Formula & Space group & Case & Theory & Remark & Result & experiment \\
\hline
ThIrSn (112̄0) surface & P6̄2m & - & LDA & - & γ_surf 1.62 J/m2 & - \\
BaSnGe & Pnma & - & r2SCAN & - & density ρ 5.25 g/cm^3; energy relative to competing phases 72 meV atom⁻¹; cohesive energy Ec 3.65 eV per atom & - \\
Zn₄NiS₅ & C2 & - & r2SCAN & - & average volume per atom 19.2 Å^3/atom & - \\
boron nitride (BN) & P6₃/mmc & carriers: holes & a model fitted to full electron-phonon transport (PBEsol, on bands fitted to HSE06's) & - & maximum p-type power factor (direction-averaged, from a model fitted to full matrix elements) 210 μW/(cm K²) & - \\
NiCo2(PO4)2 & C2/m & - & r²SCAN+U & - & density ρ 4.76 g/cm^3; energy relative to competing phases 68 meV atom⁻¹ & - \\
LaMnTe₄ & P4/nmm & - & r²SCAN+rVV10 & - & density ρ 6.01 g/cm^3; cohesive energy Ec 3.97 eV per atom; N(EF) 0.121 per eV per atom & - \\
Fe₈Co₃Ni & P4/mmm & - & r2SCAN & - & ΔHf -0.13 eV per atom & - \\
RbTlSe & R3m & - & r²SCAN+rVV10 & - & theoretical E_gap 1.68 eV & - \\
Bi₂FeGaO₆ & Pc & - & r²SCAN+U, for one domain at 0 K & - & abs(d33) 57.7 pC/N & - \\
Ba2AuP & Fm-3m & - & r²SCANh & - & net spin moment 0.00 μB per atom & - \\
MnGe(BO₃)₂ & P312 & - & r²SCAN+U & - & rigidity modulus 87 GPa; Young's modulus E 222 GPa & - \\
rhombohedral BFO & R3c & - & r²SCAN+U+rVV10 & - & maximum atomic magnetic moment μ_max 3.89 Bohr magnetons; magnetization 0.00 T; energy by which FM order is favored over the best competing order -218 meV per magnetic atom & ordered moment 3.75 μB (R3c, for Fe); BiFeO3 (R3c): saturation magnetisation 0.0146 T (nanostructure, 300 K, weak ferromagnetism, nanocrystalline film, from hysteresis loop) \\
Li₂Cd₃GeTe₃Se₂S & P1 & - & r²SCAN+rVV10 & - & ΔHf -0.70 eV per atom & - \\
aluminium monoxycarbide (Al₂CO) & Pna2₁ & - & r2SCAN & - & average volume per atom 11.1 Å^3/atom & - \\
Cr₄Ti₅GeO₁₈ & P1̄ & - & HSEsol & - & high-frequency dielectric constant 5.30; lowest zone-center optical phonon frequency 126 cm^-1; highest Γ-point phonon frequency including LO–TO splitting 895 cm^-1; static birefringence 2.02; wavenumber of the lowest infrared-active vibration 126 cm^-1 & - \\
Li₄TeO₅ & I4/m & - & r2SCAN & or more & smallest splitting between the lowest and next conduction bands near the conduction band minimum 5.00 eV; splitting between the lowest and next conduction bands at the conduction band minimum 5.00 eV & - \\
PtSi2As2 & P21/c & - & r2SCAN & - & average volume per atom 18.4 Å^3/atom & - \\
Cd3FeSe4 & Pmm2 & - & HSE06 & - & theoretical minimum direct energy gap 1.96 eV & - \\
HfTe & P4/nmm & - & phonons alone in r²SCAN, at 300 K & - & mean free path of conduction electrons at room temperature with the r2SCAN meta-GGA 4.3 nm & - \\
YOH & F4̄3m & temperature: 300 & Boltzmann equation in PET-MAD, on a structure that the potential relaxed and DFT didn't & - & directionally averaged lattice contribution to the thermal conductivity at room temperature (MLFF + BTE) 32.94 W/(m K); phonon thermal conductivity in the direction of highest conductivity at room temperature from Boltzmann transport calculations with an ML potential 32.94 W/(m K); lowest principal lattice thermal conductivity (LTC) at room temperature from a phonon BTE calculation with a machine learning potential (MLP) 32.94 W/(m K); ratio of largest to smallest principal lattice thermal conductivity at room temperature from the phonon Boltzmann equation with a machine-learnt potential 1.00; mean lattice contribution to the thermal conductivity at room temperature with all elements monoisotopic (Boltzmann equation, machine-learnt potential) 33.00 W/(m K); average fractional linewidth Γ/ω at room temperature from the phonon BTE with an ML potential 0.79 % & - \\
In₂SeS & R3m & - & HSEsol & - & average volume per atom 27.9 Å^3/atom & - \\
TiV5Si2 & P-4m2 & - & r2SCAN & - & average volume per atom 13.2 Å^3/atom & - \\
RbKBi₂O₆ & P4/mmm & - & r2SCAN & - & ΔHf -1.20 eV per atom & - \\
CaBeO2 & I-42d & - & DD-RSH-CAM & - & theoretical DD-RSH-CAM minimum direct gap minus fundamental gap 0.00 eV & - \\
MgHg2 & P6222 & temperature: 300, phases: crystal & r2SCAN & - & volume of the crystal at room temperature from ab initio molecular dynamics 22.75 Å^3/atom & - \\
iron orthoniobate (FeNbO₄) & P4̄2₁m & - & r²SCAN+U & - & rigidity modulus 99 GPa; Young's modulus E 258 GPa & - \\
TiTa₂S₆ & P3̄1m & - & r²SCAN+rVV10 & - & ΔHf -1.31 eV per atom & - \\
ScNbO4 & I41 & - & HSE06 & - & theoretical E_gap 3.93 eV & ScNbO4 (P2/c): optical gap 4.8 eV (from a fit with excitons, not a Tauc plot, at room temperature, by diffuse reflectance, on a powder) \\
Zr₃Al₃N & Fd3̄m & - & r2SCAN & - & rigidity modulus 95 GPa; Young's modulus E 233 GPa & - \\
Ag2GaBO4 & I-4 & - & strained cells' stresses (r²SCAN) & - & P-wave modulus (AMSET input) 198 GPa & - \\
BiRuO₄ & P2₁/c & - & r²SCAN+U, with PBEsol+U's ε∞ & - & static εr 65.7 & - \\
Na2TaN2 & P-3m1 & - & PBEsol & - & density ρ 5.66 g/cm^3; N(EF) 0.25 per eV per atom & - \\